Simulation summary

| Crystal | Space group | Method | Remark | Volume [Å³ per atom] | measured |
|---|---|---|---|---|---|
| orthorhombic titanium dichloride | Fmm2 | MACE-MPA-0+D3(BJ) (machine-learned potential) | doubtful: it relaxed to a cell whose proportions differ from the given one's by over 8% | 20.8 | - |
| monoclinic Ag$_{2}$AlGaS$_{2}$Te$_{2}$ | C2 | DFT-PBEsol | - | 24.9 | - |
| rhombohedral Ge$_{3}$Si$_{6}$C | R3m | SevenNet-l3i5 (machine-learned potential) | - | 19.2 | - |
| monoclinic CdAs$_{4}$ | P2$_{1}$/c | DFT-PBEsol | - | 23.9 | - |
| monoclinic InAl$_{2}$As$_{2}$Sb | Cm | DFT-HSE06 | - | 26.6 | - |
| orthorhombic mercury sulfide | Cmc2$_{1}$ | Stillinger-Weber (force field) | - | 25.1 | HgS (F-43m): volume = 25.05 Å³/atom (diffraction) |
| NaCl-type tin selenide | - | DFT-HSE06 | - | 27.1 | volume = 27.27 Å³/atom (diffraction) |
| hexagonal dihafnium silicide | P-62m | DFT-r2SCAN | - | 18.9 | - |
| tetragonal Hf$_{2}$PdGe$_{2}$ | P4/mbm | DFT-PBEsol | - | 17.1 | - |
| orthorhombic Ir$_{5}$RhPt$_{2}$Al$_{8}$ | Fmmm | DFT-PBEsol | - | 13.6 | - |
| HgAl2Se2Te2 | C2 | PET-OMAD-S (machine-learned potential) | - | 28.5 | - |
| MoPt2Si3 | Pmc21 | MS0 | - | 14.5 | volume = 14.57 Å³/atom (293 K, diffraction) |
| cubic ScAl$_{3}$N$_{4}$ | P-43m | DFT-PBEsol | - | 11.4 | - |
| orthorhombic Ag$_{7}$AuSn | Imm2 | vdW-DF2 | - | 21.2 | - |
| orthorhombic Ce$_{2}$CoIr$_{3}$B$_{4}$C$_{2}$ | C222 | DFT-PBEsol | - | 12.1 | - |
| orthorhombic CsZnCd$_{3}$PAs$_{2}$ | Fmmm | DFT-PBEsol | - | 25.2 | - |